crystal  space group  theory  volume [A^3/atom]  experiment
monoclinic CdGeSiO₅  #15  HSE06  11  -
rhombohedral Na₃Ag₃As₂  #166  PBE  24  -
monoclinic CaY₂Te₂Br₄  #12  r2SCAN+rVV10  34  -
trigonal LiCeNi₂P₂  #164  r²SCAN  14  -
tetragonal RbCd₂Bi₂  #139  r2SCAN+rVV10  33  -
rhombohedral CaYSe₂  #166  r²SCAN  25  -
monoclinic Na₂Be₃O₄  #5  r²SCAN  9  -
trigonal Li₃Br₂Cl  #164  r²SCAN  19  -
rhombohedral K₄PtH₆  #166  r²SCAN  26  -
orthorhombic Ti₃Tc  #71  r²SCAN  16  -
cubic MgZrIr₂  #225  r²SCAN  16  -
cubic Dy₄RhAl  #216  r²SCAN  25  -
tetragonal CaIrIn₅  #123  PBE  24  -
monoclinic potassium azide  #10  r²SCAN  17  KN3 (I4/mcm): volume 16.62 Å³/atom (diffraction)
monoclinic Sr₃CdZn₅O₉  #9  r²SCAN  15  -
CaMg2Pt2  P4/mmm  r²SCAN  20  -
monoclinic SrZnNF  #13  r²SCAN  18  -
orthorhombic AlTiO₃  #62  r2SCAN+U  9  -
orthorhombic Ba₂TiSnO₆  #38  r2SCAN+rVV10  13  -
rhombohedral boron nitride  #160  optB86b-vdW  9  BN (F-43m): volume 5.91 Å³/atom (diffraction)
monoclinic antimony oxybromide  #12  r2SCAN+D4  25  -
B2 PdCu  #221  r²SCAN  13  volume 13.34 Å³/atom (diffraction)
rhombohedral AgBiTi₂O₆  #146  r²SCAN  12  -
D022 titanium trialuminide  -  r²SCAN  16  -
rhombohedral CaYN₂H  #160  r2SCAN+rVV10  12  -
tetragonal HoOI  #129  r2SCAN+D4  24  -
trigonal GaTeCl  #156  HSE06+D3  30  GaTeCl (Pnnm): volume 28.80 Å³/atom (diffraction)
rhombohedral In₂SeS  #160  r2SCAN+rVV10  28  -
hexagonal ZrTcP  #189  r²SCAN  15  -
hollandite titanium dioxide  #87  r2SCAN+rVV10  13  TiO2 (P42/mnm): volume 10.41 Å³/atom (diffraction)
Li7Mn2O2F7  I4/mmm  r2SCAN+U  9  -
rhombohedral Sc₂NF  #166  r²SCAN  12  -